First-principles data

r²SCAN+D4 gives Cl4TiZr (P-6m2, #187) a largest atomic magnetic moment of 0.85 Bohr magnetons, a magnetization of 0.00 T and an energy of the lowest non-ferromagnetic order relative to the ferromagnetic state of -28 meV per magnetic atom. r²SCAN+rVV10 predicts that BeCuF4 (P2_1/c, #14) (remark: the magnetic order is undecided) has a largest atomic magnetic moment of 0.79 Bohr magnetons, a magnetization of 0.00 T and an energy of the lowest non-ferromagnetic order relative to the ferromagnetic state of -0.6 meV per magnetic atom. DFT (r2SCAN) predicts that AgGdTe2 (P3m1, #156) has a largest atomic magnetic moment of 7.02 Bohr magnetons, a magnetization of 0.00 T and an energy of the lowest non-ferromagnetic order relative to the ferromagnetic state of -2 meV per magnetic atom. DFT (r2SCAN) predicts that stannite-type CoCu2S4Si has a largest atomic magnetic moment of 2.28 Bohr magnetons, a magnetization of 0.00 T and an energy of the lowest non-ferromagnetic order relative to the ferromagnetic state of -26 meV per magnetic atom. DFT (PBEsol) predicts that NbPdSn (F-43m, #216) (remark: the magnetic order is undecided) has a largest atomic magnetic moment of 0.30 Bohr magnetons, a magnetization of 0.09 T, an absolute value of the spin polarization at E_F of 56 % and an energy of the lowest non-ferromagnetic order relative to the ferromagnetic state of 2 meV per magnetic atom. DFT (r2SCAN) predicts that PbVS2 (P63/mmc) has a largest atomic magnetic moment of 0.99 Bohr magnetons, a magnetization of 0.00 T, an absolute value of the spin polarization at E_F of 0.0 % and an energy of the lowest non-ferromagnetic order relative to the ferromagnetic state of -49 meV per magnetic atom. DFT (r2SCAN) gives Co3SiSn2 (P6/mmm, #191) a largest atomic magnetic moment of 0.81 Bohr magnetons, a magnetization of 0.00 T, an absolute value of the spin polarization at E_F of 0.0 % and an energy of the lowest non-ferromagnetic order relative to the ferromagnetic state of -9 meV per magnetic atom. DFT (r2SCAN) predicts that H2PbSrYb (I4mm, #107) (remark: the magnetic order is undecided) has a largest atomic magnetic moment of 0.31 Bohr magnetons, a magnetization of 0.04 T, an absolute value of the spin polarization at E_F of 87 % and an energy of the lowest non-ferromagnetic order relative to the ferromagnetic state of 1.2 meV per magnetic atom. r²SCAN+U gives O'3-MnNaO2 a largest atomic magnetic moment of 3.32 Bohr magnetons, a magnetization of 0.00 T and an energy of the lowest non-ferromagnetic order relative to the ferromagnetic state of -48 meV per magnetic atom. As measured, it has an ordered moment of 2.92 μB (for Mn, neutron powder diffraction). DFT (r2SCAN) gives FeGeTi (F-43m, #216) (remark: the magnetic order is undecided) a largest atomic magnetic moment of 1.99 Bohr magnetons, a magnetization of 0.00 T, an absolute value of the spin polarization at E_F of 0.0 % and an energy of the lowest non-ferromagnetic order relative to the ferromagnetic state of -4 meV per magnetic atom. DFT (r2SCAN) predicts that Ag4Yb (I4/m, #87) (remark: the magnetic order is undecided) has a largest atomic magnetic moment of 0.25 Bohr magnetons, a magnetization of 0.00 T, an absolute value of the spin polarization at E_F of 0.0 % and an energy of the lowest non-ferromagnetic order relative to the ferromagnetic state of -1.7 meV per magnetic atom. r²SCAN+rVV10 gives Cl9Cs3GeMn2 (P6_3/mmc, #194) a largest atomic magnetic moment of 4.38 Bohr magnetons, a magnetization of 0.00 T and an energy of the lowest non-ferromagnetic order relative to the ferromagnetic state of -21 meV per magnetic atom.